We ran DFT (r2SCAN) on ZnV₃N(02-21) surface (R-3m) and found that its surface energy is 2.3 J/m².

Experiment gives GdAlO3 (Pnma) a bulk modulus of 191 GPa (orthorhombic perovskite, single crystal, single-crystal XRD). We ran DFT (r2SCAN) on GdAlO3 perovskite (Pnma) and found that its bulk modulus is 203 GPa.